Simulation summary

Crystal & Space group & Case & lab value & Method & Remark & Average volume per atom [Å³ per atom] \\
\hline
Hf2ZrTiN4 & Pmm2, #25 & ε_biax = -2% in the (001) plane & - & PET-MAD-S 1.6 (machine-learned potential) & - & 11.0 \\
BaHgBi & P6_3/mmc, #194 & under 1 GPa & - & WC & doubtful: it relaxed to a cell whose proportions differ from the given one's by over 8% & 30.7 \\
AuSn2Sb2 & C222, #21 & uniaxially strained by -2.25% along [100] & - & DFT (r2SCAN) & - & 26.3 \\
pyrochlore Ir2Pb2O7 & - & ε_biax = +1% in the (111) plane & - & PET-OMat-S+D3(BJ) (machine-learned potential) & - & 12.8 \\
3C-SiC & - & - & volume 10.35 Å³/atom (diffraction) & Tersoff (force field) & - & 9.8 \\
Ta5NbN6 & Cm, #8 & uniaxially strained by +2% along [100] & - & PET-MAD-S 1.6 (machine-learned potential) & - & 11.6 \\
HgV2P4O14 & P-1, #2 & ε_biax = -2% in the (010) plane & unstrained HgV2P4O14 (P-1): volume 12.29 Å³/atom (diffraction) & DFT-PBE & doubtful & 12.6 \\
Co5Ge2Si3 & P4/mmm, #123 & under 6 GPa & - & PET-OMat-S (machine-learned potential) & - & 11.2 \\
LaTiSi & I4_1md, #109 & - & - & DFT (LDA) & - & 22.5 \\
ScGa2AlN4 & P3m1 & at 8 GPa & - & PET-OMAD-S (machine-learned potential) & - & 11.3 \\
Nb2RuFe & P4/mmm, #123 & - & - & MACE-MPA-0 (machine-learned potential) & - & 15.3 \\
BiBa2NbO6 & P4/mmm, #123 & - & - & DFT-PBEsol & - & 15.8 \\
L10 PdFe & P4/mmm & spins ferromagnetic & - & DFT-PBEsol & - & 13.2 \\
LaMn2Si2 & I4/mmm, #139 & ε_biax = -3% in the (001) plane & unstrained LaMn2Si2 (I4/mmm): volume 18.03 Å³/atom (diffraction) & PET-OMat-S (machine-learned potential) & - & 16.7 \\
Sc2BiFeO6 & Cm, #8 & - & - & PET-OMat-S (machine-learned potential) & - & 18.0 \\
Ge2Si3C3Sn2 & R3m & - & - & PET-OMat-S (machine-learned potential) & - & 17.1 \\